* Pd₇Cu₅(100) slab [C2/m, no. 12], 7.2 Å thick: HSE calculated band-gap energy 0.0 eV
* Ag2Al [Cm], (010) surface, 7.3 Å film: HSE calculated band-gap energy 0.0 eV
* Mg2CdY3Au2Ag [Amm2]: HSE calculated band-gap energy 0.0 eV
* CaPtAl(010) slab [Pbcm, no. 57], 3.8 Å thick: HSE calculated band-gap energy 0.0 eV
* Mg₄YCu₂ [R3̄m, no. 166]: HSE calculated band-gap energy 0.0 eV
* YCu₄Zn₂(101) slab [I4/mmm, no. 139], 3.9 Å thick: HSE calculated band-gap energy 0.0 eV
* RuPtZnAl [F4̄3m, no. 216]: HSE calculated band-gap energy 0.0 eV
* Cu₃VS₂Se₂ [Cmm2, no. 35]: HSE calculated band-gap energy 1.8 eV
* Ti3AsSe3 [P63/m], (10-10) surface, 8.5 Å film: rMS-RPBEl calculated band-gap energy 0.0 eV
* SnZrS₃(010) slab [Pnma, no. 62], 3.7 Å thick: HISS calculated band-gap energy 3.1 eV; vs measured: bulk SnZrS3 (Pnma): band gap 1.16 eV (powder, optical measurement)
* MoSi2-type Au₂Al(100) slab, 8.3 Å thick: HISS calculated band-gap energy 0.0 eV; vs measured: bulk Au2Al (phase not stated): band gap 0 eV (metallic, no gap)
* LiHoSe2 [R-3m], (11-20) surface, 4.0 Å film: HSE calculated band-gap energy 3.6 eV